Computed values

Sn2Mo6O (Fm-3m, #225) was studied in GGA-PBEsol, where its intrinsic resistivity at 300 K equals 147.9 uOhm cm. Cs2GeCl5I (I4mm, #107) was studied in GGA-PBEsol, where its lowest optical phonon frequency at Γ (imaginary shown as negative) equals 36.24 cm-1. Pt2Ta (Immm, #71) was studied in DFT-LDA, where its volume per atom equals 15.4 Å³/atom. In experiments on Pt2Ta (Cmcm), the volume is 15.90 Å³/atom (diffraction). TaNb2N3 (Imm2) was studied in SevenNet-l3i5+D3(BJ) (machine-learned potential) (remark: without LO-TO splitting), where its top zone-centre optical mode equals 505 cm-1.